Calculated properties

According to DFT-PBEsol, Nb6WRh intermetallic (I4/mmm) has a formation energy per atom of -0.1 eV/atom. According to rVV10, Hf4TeSe3H4I4 (R3m) has a formation energy per atom of -1.0 eV/atom. At the hybrid DFT (HSE06) level, GeScGaTe4 (I-4) shows a formation energy per atom of -0.5 eV/atom. According to DFT (r2SCAN), francium potassium chromium oxide (FrK2CrO4) (I-42m) has a formation energy per atom of -2.0 eV/atom. At the SevenNet-0 (machine-learned potential) level, Sr2Ca3Bi2O2 (P-4m2) shows a formation energy per atom of -1.8 eV/atom. According to SOGGA, LaZn4 intermetallic (Cmcm) has a formation energy per atom of -0.3 eV/atom. Experimentally, it has a formation enthalpy of -162 kJ/mol (give or take 0.031, at 298 K, by solution calorimetry in tin). At the DFT-PBEsol level, CaIn2 (P63/mmc) shows a formation energy per atom of -0.5 eV/atom. According to DFT (r2SCAN), potassium lithium palladium chloride (KLiPdCl6) (P312) has a formation energy per atom of -1.3 eV/atom. At the DFT (LDA) level, YCu4Ga6 intermetallic (P-6m2) shows a formation energy per atom of -0.3 eV/atom. At the r2SCAN+rVV10 level, cobalt tungsten silicide (Co2WSi2) (I4/mmm) shows a formation energy per atom of -0.1 eV/atom. According to DFT-PBEsol, cadmium zinc oxide (CdZn2O3) (I4/mmm) has a formation energy per atom of -1.2 eV/atom. According to vdW-DF3-opt2, Hf2S3Se (P-3m1) (remark: doubtful: it includes the strain energy of another functional's geometry) has a formation energy per atom of -1.6 eV/atom.